TiGa3 in Pm-3m was studied in DFT-r2SCAN, where its atomic volume equals 15.4 A^3/atom. When TiGa3 (I4/mmm) is measured, the volume is 15.75 Å³/atom (diffraction).
MoReS2Te2 in P3m1 (-1.5% biaxial strain in the (0001) plane) was studied in PBE+D3(BJ), where its atomic volume equals 19.6 A^3/atom.
Sr2BiTaO6 in Amm2 (+2% biaxial strain in the (010) plane) was studied in DFT-PBEsol, where its atomic volume equals 16.8 A^3/atom.
TaNbMoSi6 in P2 (+1% uniaxial strain along [001]) was studied in DFT-PBEsol, where its atomic volume equals 14.1 A^3/atom.
Within DFT-r2SCAN, ScYTa2O8 in C2 is found to have an atomic volume of 11.6 A^3/atom.
Ag3TaSe2Te2 in Cmm2 was studied in PET-OMat-S (machine-learned potential), where its atomic volume equals 32.3 A^3/atom.
Within rev-vdW-DF2, PtAl4 in C2/m (at 10 GPa) is found to have an atomic volume of 14.5 A^3/atom.
Within PET-OMAD-S (machine-learned potential), MoAg in Cmmm (+3% uniaxial strain along [100]) is found to have an atomic volume of 15.7 A^3/atom.
Within PET-MAD-S 1.6 (machine-learned potential), Si5GeN8 in Pm (-3% biaxial strain in the (001) plane) is found to have an atomic volume of 10.3 A^3/atom.
LaScO3 in R-3c (at 2 GPa) was studied in PET-MAD-S 1.6 (machine-learned potential), where its atomic volume equals 13.1 A^3/atom. Measurements on LaScO3 (Pnma) at ambient pressure find a volume of 13.31 Å³/atom (diffraction).
Within PET-MAD-S 1.6+D3(BJ) (machine-learned potential), Tl2Ga2Se3Te in P3m1 (+1.2% uniaxial strain along [11-20]) is found to have an atomic volume of 28.7 A^3/atom.
Pb5C4Ge in R3m was studied in DFT-PBE, where its atomic volume equals 22.3 A^3/atom.
Within PET-MAD-S 1.6 (machine-learned potential), BVO4 in I-4 (+1.6% uniaxial strain along [110]) is found to have an atomic volume of 13.7 A^3/atom.
Within DFT-PBE, cubic perovskite BaGeO3 in Pm-3m is found to have an atomic volume of 12.6 A^3/atom.
SmPd2Ga2 in I4/mmm was studied in SevenNet-l3i5 (machine-learned potential) (remark: doubtful: it relaxed to a cell whose proportions differ from the given one's by over 8%), where its atomic volume equals 19.2 A^3/atom. Experimentally, SmPd2Ga2 (I4/mmm) has a volume of 18.52 Å³/atom (298 K, diffraction).
RuIrGe in P4/nmm was studied in DFT-PBE, where its atomic volume equals 15.4 A^3/atom.